Simulation summary

With r2SCAN, we obtain for MgCdZnO3 in #11 (remark: without LO-TO splitting) a highest phonon wavenumber at q = 0 (without LO–TO splitting) of 553 cm-1.
Calculations on ordered RbGaSi0.5Ge0.5 in #187 ((0001) biaxial strain, ε = +1%) with r2SCAN (remark: without LO-TO splitting) yield a highest phonon wavenumber at q = 0 (without LO–TO splitting) of 344 cm-1.
With PET-MAD-S 1.6 (machine-learned potential), we obtain for La3CdAl3Ge2 in #189 (remark: without LO-TO splitting) a highest phonon wavenumber at q = 0 (without LO–TO splitting) of 223 cm-1.
Calculations on BeHgS2 in #160 with r2SCAN (remark: without LO-TO splitting) yield a highest phonon wavenumber at q = 0 (without LO–TO splitting) of 593 cm-1.
With PBEsol, we obtain for PtIn4 in #221 (remark: without LO-TO splitting) a highest phonon wavenumber at q = 0 (without LO–TO splitting) of 243 cm-1.
Calculations on Na2CuAsTe4 in #121 with r2SCAN (remark: without LO-TO splitting) yield a highest phonon wavenumber at q = 0 (without LO–TO splitting) of 205 cm-1.
With EAM (force field), we obtain for Ni2Al in #36 (remark: without LO-TO splitting) a highest phonon wavenumber at q = 0 (without LO–TO splitting) of 387 cm-1.
Experimentally, unstrained InP (zinc blende (B3), F-43m) has a highest zone-centre phonon of 306.9 cm⁻¹ (confocal micro-Raman). Calculations on WZ InP (sheared by +1.5% between the [11-20] and [0001] axes) with PBEsol (remark: without LO-TO splitting) yield a highest phonon wavenumber at q = 0 (without LO–TO splitting) of 329 cm-1.